DFT results

Q: What does r2SCAN give for the lithium silver titanium oxide LiAg₃Ti₂O₆ (C2/m)?
A: The enthalpy of formation is -2.07 eV per atom.

Q: What does r2SCAN give for LaPd₂B₂C (I4/mmm)?
A: The enthalpy of formation is -0.58 eV per atom.

Task: estimate the PBE result for intermetallic Ti₂RePd (Fm-3m).
Answer: enthalpy of formation -0.47 eV per atom

Q: What does r2SCAN give for the potassium manganese chloride KMnCl₄ (R-3)?
A: The net spin moment is 0.67 μB per atom.

Q: What does r²SCAN+U+rVV10 give for tungsten oxytribromide (P4₂/mnm)?
A: The ρ_calc is 5.76 g/cm^3 and the energy relative to competing phases is -35 meV atom⁻¹.
Experimentally, WOBr3 (phase not stated) has a density of 5.87 g/cm³.

Q: What does PBE give for intermetallic LiSc₄Sn₃ (P-6c2)?
A: The net spin moment is 0.00 μB per atom.

Task: estimate the PBE result for Ti₂AsTe₂ (R-3m).
Answer: enthalpy of formation -0.80 eV per atom

Task: estimate the r²SCAN+U result for the cesium potassium cobalt oxide CsKCoO₃ (Ama2).
Answer: energy relative to competing phases 28 meV atom⁻¹

Q: What does r2SCAN give for the lutetium cobalt phosphide Lu₆Co₂₂P (Fm-3m)?
A: The volume per atom is 13.5 A^3/atom.

Task: estimate the r2SCAN result for intermetallic Ca₁₂Ni₃Ga₄ (R3).
Answer: volume per atom 28.4 A^3/atom

Task: estimate the r²SCAN+U result for Fe2VO5 (Cmc21).
Answer: degree of spin polarisation of a current flowing in the best direction 0.0 %, largest altermagnetic band splitting 0.00 eV, mean altermagnetic spin-splitting energy ⟨ΔE⟩ 0.000 eV and stabilization energy of the best altermagnetic state over the best non-altermagnetic state -54.4 meV per magnetic atom

Task: estimate the r2SCAN result for intermetallic TiVCu₂Sn₂ (P6₃/mmc).
Answer: enthalpy of formation -0.11 eV per atom

Task: estimate the r²SCANh result for zinc-blende lithium bromide.
Answer: volume per atom 25.0 A^3/atom
In the lab, LiBr (Fm-3m) shows a volume of 20.81 Å³/atom (diffraction).

Task: estimate the r²SCAN+U result for Mn₃O₄F (Cmcm).
Answer: net spin moment 0.00 μB per atom

Task: estimate the r²SCAN+U result for the rubidium cobalt fluoride RbCo₂F₆ (P2₁/m).
Answer: volume per atom 14.2 A^3/atom

Q: What does HSE06+D3 give for cobalt(III) oxyhydroxide (R3m)?
A: The enthalpy of formation is -1.27 eV per atom.